Computed values

## TiSiC2 in P3m1
r2SCAN results
lattice constant a: 3.237 Å
lattice constant c: 5.143 Å
density: 3.557 g/cm³
mean distance to the nearest neighbour: 1.916 Å
shortest distance from Ti to its first shell of neighbours: 1.974 Å
longest distance from Ti to its first shell of neighbours: 2.115 Å

## β-SnTe, at 6 GPa
PBEsol results
lattice constant a: 6.078 Å
density: 7.288 g/cm³
mean distance to the nearest neighbour: 3.039 Å
shortest distance from Sn to its first shell of neighbours: 3.039 Å
longest distance from Sn to its first shell of neighbours: 3.039 Å
change in volume: -9.630 %
experimental value: SnTe (cubic, Fm-3m) at ambient pressure: a = 6.298 Å, density = 6.45 g/cm³

## ZnO in F-43m
PBEsol results
lattice constant a: 4.559 Å
density: 5.706 g/cm³
mean distance to the nearest neighbour: 1.974 Å
shortest distance from Zn to its first shell of neighbours: 1.974 Å
longest distance from Zn to its first shell of neighbours: 1.974 Å
experimental value: a = 4.463 Å (zinc blende); ZnO (P63mc): density = 5.6 g/cm³ (pigment)

## hafnon (HfSiO4), at 6 GPa
PBEsol results
lattice constant a: 6.520 Å
lattice constant c: 5.930 Å
density: 7.130 g/cm³
mean distance to the nearest neighbour: 1.699 Å
shortest distance from Si to its first shell of neighbours: 1.621 Å
longest distance from Si to its first shell of neighbours: 1.621 Å
experimental value: HfSiO4 (zircon type (hafnon), I41/amd) at ambient pressure: density = 6.97 g/cm³ (synthetic); HfSiO4 (zircon-type tetragonal, I41/amd): a = 6.572, c = 5.963 Å (earlier structure determination)